DFT results

We ran HSE06 on Si2ON2 (space group Cmc21) and found that its heat of formation is -1.74 eV atom⁻¹. Experiment gives it a formation enthalpy of -888 kJ/mol (powder, 298.15 K, Knudsen-cell mass spectrometry).

We ran r²SCAN on MoTaS4 (space group Pmma) and found that its heat of formation is -1.08 eV atom⁻¹.

When ThY3N4 (space group R-3m) is calculated with PBE, the heat of formation is -1.65 eV atom⁻¹.

We ran r²SCAN on BaNaH3 (space group R-3c) and found that its heat of formation is -0.48 eV atom⁻¹.

When AuPt2 (space group Fd-3m) is calculated with PBE, the heat of formation is 0.20 eV atom⁻¹.

When IrSi2 (space group C2/m) is calculated with r²SCAN, the heat of formation is -0.55 eV atom⁻¹.

We ran r²SCAN on Mn2GdGe2 (space group I4/mmm) and found that its heat of formation is -0.58 eV atom⁻¹.

We ran r²SCAN on xenotime YPO4 (space group I41/amd) and found that its heat of formation is -3.30 eV atom⁻¹.

When TiZrGeSi3 (space group Pmma) is calculated with LDA, the heat of formation is -0.68 eV atom⁻¹.

We ran r²SCAN on ZrCuGe (space group Pnma) and found that its heat of formation is -0.64 eV atom⁻¹.

When CdCu2O4 (space group Fddd) is calculated with r²SCAN, the heat of formation is -0.77 eV atom⁻¹.

When CdPb2O3 (space group P-3) is calculated with r2SCAN+rVV10, the heat of formation is -1.15 eV atom⁻¹.

We ran r²SCAN on Tl3Pd13 (space group P4/mmm) and found that its heat of formation is -0.17 eV atom⁻¹.

When Ba2LaN2 (space group R-3m) is calculated with r2SCAN+rVV10, the heat of formation is -1.00 eV atom⁻¹.

We ran r²SCAN on LiTmS2 (space group P4/mmm) and found that its heat of formation is -2.06 eV atom⁻¹.

When Al5CuNd3 (space group P-6) (no spin) is calculated with r²SCAN, the heat of formation is -0.38 eV atom⁻¹.